With r2SCAN+U, we obtain for trigonal MnTe$_{2}$ (#164) a shear modulus μ of 9 GPa and a modulus of elasticity of 24 GPa.
Calculations on NaCmGe38Se8S32 (P-1) with r2SCAN meta-GGA yield a cell volume per atom of 21.9 Å³/atom.
Calculations on trigonal Bi$_{2}$Te (#164) with r2SCAN+rVV10 yield a shear modulus μ of 20 GPa and a modulus of elasticity of 50 GPa.
Calculations on Mg3CdTe4 (P-43m) with HSE06+D3 yield a formation energy per atom of -0.84 eV atom⁻¹.
Calculations on perovskite LaLuO$_{3}$ with r2SCAN+U, at the ground state's structure yield an estimated energy separation from the Ce³⁺ 5d state to the conduction band minimum of 0.58 eV.
Calculations on tetragonal LuCo$_{2}$Si$_{2}$ (#139) with r2SCAN meta-GGA yield a cell volume per atom of 13.9 Å³/atom.
Calculations on a (010)-oriented orthorhombic Pt$_{3}$Ru$_{2}$IrO$_{12}$ surface (#65) (slab: large) with r2SCAN meta-GGA yield an adsorption energy of NH$_{3}$ calculated with the r²SCAN functional of -2.08 eV.
In the lab, SnO2 (rutile, P42/mnm) shows a band gap of 3.8 eV (powder, UV-vis-NIR diffuse reflectance). With HSE06 hybrid DFT, we obtain for pyrite-type SnO$_{2}$ a calculated bandgap of 2.55 eV.
With HSE06 hybrid DFT, we obtain for triclinic YIn$_{30}$MoSe$_{40}$S$_{8}$ (#1) a calculated bandgap of 0.78 eV.
Calculations on a (132)-oriented orthorhombic MnNiRh$_{2}$Ga$_{2}$ surface (#71) with r2SCAN meta-GGA yield a WF of 4.77 eV.
Calculations on a (10-12)-oriented hexagonal CuTcO$_{4}$ surface (#186) with r2SCAN+U+rVV10 (remark: may be polar) yield a surface energy of 0.45 J m-2.
With GW (G0W0 from r2SCAN), we obtain for monoclinic W$_{2}$Te$_{2}$SeS (#14) (start: r²SCAN) a calculated bandgap of 1.19 eV.
Calculations on orthorhombic La$_{2}$Bi$_{4}$Sn$_{6}$O$_{21}$ (#43) with r2SCAN meta-GGA yield a net magnetic moment μ of 0.00 μB per atom.
Calculations on a (101)-oriented tetragonal Ti$_{3}$Ta$_{2}$Re$_{4}$Pd surface (#123) with r2SCAN meta-GGA yield a surface energy of 3.14 J m-2.
Calculations on a (10-2)-oriented monoclinic Zr$_{4}$CuAl$_{7}$ surface (#10) with r2SCAN meta-GGA yield a surface energy of 1.89 J m-2.
Calculations on triclinic La$_{8}$Ti$_{7}$IrNb$_{7}$WO$_{48}$ (#1) with r2SCANh yield a calculated bandgap of 1.84 eV.
Calculations on a neutral Cu vacancy in Ti4CuAu3 (Pmm2) with DFT (PBEsol) yield a change in total supercell magnetisation on introducing a vacancy of 0.00 Bohr magnetons.
Calculations on monoclinic K$_{4}$Sc$_{14}$S$_{21}$ (#8) with r2SCAN meta-GGA yield a formation energy per atom of -2.12 eV atom⁻¹.
With r2SCAN meta-GGA, we obtain for orthorhombic Lu$_{2}$Mg$_{2}$O$_{5}$ (#63) a net magnetic moment μ of 0.00 μB per atom.
Calculations on triclinic Mg$_{18}$GeSe$_{6}$S$_{13}$ (#1) with r2SCAN+rVV10 yield a crystallographic density D$_{x}$ of 3.31 g/cm^3, an energy relative to competing phases of 27 meV atom⁻¹ and a cohesion energy of 3.98 eV atom⁻¹.
With the study of a defect (r2SCAN, against HSE06's band edges), we obtain for a H interstitial in cubic ZnIr$_{2}$S$_{4}$ (#227) a defect formation energy for a midgap Fermi level, minimized over the allowed atomic chemical potentials of 2.21 eV and a defect formation energy of interstitial hydrogen in the +1 charge state for E$_{F}$ at the top of the valence band of 1.24 eV.
Calculations on orthorhombic Cs$_{2}$CuSbSe$_{4}$ (#70) with r2SCAN+rVV10 yield a cell volume per atom of 33.2 Å³/atom.
Calculations on trigonal La$_{4}$Nd$_{2}$O$_{9}$ (#164) with r2SCAN meta-GGA yield a shear modulus μ of 44 GPa and a modulus of elasticity of 118 GPa.
With r2SCAN meta-GGA, we obtain for cubic NaLa$_{3}$Tl$_{4}$ (#229) a crystallographic density D$_{x}$ of 8.50 g/cm^3, an energy relative to competing phases of 21 meV atom⁻¹, a cohesion energy of 3.10 eV atom⁻¹ and a DOS at the Fermi level of 0.76 per eV per atom.
Calculations on a (111)-oriented cubic W$_{3}$Os$_{2}$SiC surface (#227) (slab: large) with r2SCAN meta-GGA yield a r2SCAN-calculated nitrogen adsorption energy ΔE_N of -2.02 eV, a r2SCAN-calculated oxygen adsorption energy ΔE_O of -1.82 eV and a r²SCAN adsorption energy difference ΔE_N* − ΔE_O* of -0.20 eV.
Calculations on tetragonal ordered Hf$_{0.2}$Ti$_{0.8}$O$_{2}$ (#113) with r2SCAN+U yield a net magnetic moment μ of 0.00 μB per atom.
Calculations on a (10-1)-oriented monoclinic PdIrO$_{4}$ surface (#10) (slab: large) with r2SCAN meta-GGA yield an adsorption energy of OH calculated with the r²SCAN functional of 0.86 eV.
With r2SCAN+rVV10, we obtain for trigonal Al$_{2}$Cr$_{2}$O$_{9}$ (#164) a formation energy per atom of -2.25 eV atom⁻¹.
With r2SCAN meta-GGA, we obtain for monoclinic LiAg$_{3}$O$_{4}$ (#10) a net magnetic moment μ of 0.00 μB per atom.
Calculations on a neutral vacant O site in orthorhombic Ba$_{2}$ZrO$_{3}$ (#71) with r2SCAN meta-GGA yield a change in total supercell magnetisation on introducing a vacancy of 0.00 Bohr magnetons.
With r2SCAN meta-GGA, we obtain for a (001)-oriented orthorhombic Sc$_{2}$ZrTaReOs$_{3}$ surface (#25) a surface energy of 2.68 J m-2.
Calculations on monoclinic InGa$_{2}$Te$_{3}$ (#12) with r2SCAN+rVV10 yield a formation energy per atom of -0.42 eV atom⁻¹.